DFT results

Formula	Space group	System	Theory	Volume [Å³/atom]	observed
Sn3Si4Ge7	R3m	R3m order with 43% unlike pairs	MACE-MPA-0 (machine-learned potential)	24.7	-
Cd-Al compound CdAl	R-3m, No. 166	-	PET-MAD-S 1.6 (machine-learned potential)	18.9	-
molybdenum chromium nitride Mo3CrN4	P-6m2, No. 187	(0001) biaxial strain, ε = -1.6%	SevenNet-0 (machine-learned potential)	9.7	-
yttrium scandium indium oxide YScIn2O6	P-3m1, No. 164	-	MACE-MPA-0 (machine-learned potential)	14.0	-
lead zinc selenide Pb2ZnSe3	I4/mmm, No. 139	-	PBE	27.4	-
cubic TiSrO3	Pm-3m, No. 221	-	PET-OMat-S (machine-learned potential)	12.3	volume = 11.91 Å³/atom (diffraction)
rutile TiO2	-	at 3 GPa	LDA	9.9	TiO2 (P42/mnm) at ambient pressure: volume = 10.39 Å³/atom (diffraction)
NiAs-type VP	P6_3/mmc, No. 194	-	PET-OMat-S (machine-learned potential)	13.3	volume = 13.62 Å³/atom (diffraction)
spinel Cr2CuS4	-	initial space group Fd-3m	SevenNet-0 (machine-learned potential)	17.1	volume = 16.86 Å³/atom (diffraction)
Mg4CuO5	I4/mmm	-	PET-OMat-S (machine-learned potential)	9.6	-
GaIn2AsSb2	P3m1, No. 156	under uniaxial strain of -1% in the [1-100] direction	optB88-vdW	32.4	-
Al	Im-3m	-	PBEsol	16.6	Al (Fm-3m): volume = 16.41 Å³/atom (diffraction)
CaLi2SiO4	I-42m, No. 121	at 5 GPa	PBEsol	9.7	CaLi2SiO4 (I-42m) at ambient pressure: volume = 10.33 Å³/atom (diffraction)
ordered Cs0.5K0.5GeBr3	Pm, No. 6	under uniaxial strain of -2% in the [100] direction	r2SCAN	36.3	-
nickel indium antimonide Ni2InSb	Fm-3m, No. 225	-	PBEsol	15.6	-
SnCs2Br3I3	Fmm2, No. 42	(001) biaxial strain, ε = +0.75%	PBE	44.8	-
ordered PbS0.5Se0.5	R-3m, No. 166	at 3 GPa	LAK	28.1	-
NbW3CrN5	P3m1	-0.5% biaxial strain in the (0001) plane	PET-OMat-S (machine-learned potential)	10.1	-
Y-Nb-Co-Au compound YNbCoAu	Amm2, No. 38	at 6 GPa	PBEsol	17.5	-
Co-Ag-Al compound CoAgAl2	P4/mmm, No. 123	-	r2SCAN	13.8	-
lead tin cadmium sulfide Pb2SnCd2S5	R3m, No. 160	-	PET-MAD-S 1.6 (machine-learned potential)	23.6	-
ordered GeS0.25Se0.75	Pmmm, No. 47	-	PET-MAD-S 1.6 (machine-learned potential)	21.8	-
lanthanum scandium aluminum oxide LaScAl2O6	Imm2, No. 44	-	r2SCAN	10.3	-
LaAg2	P6/mmm	-	PBEsol	23.4	-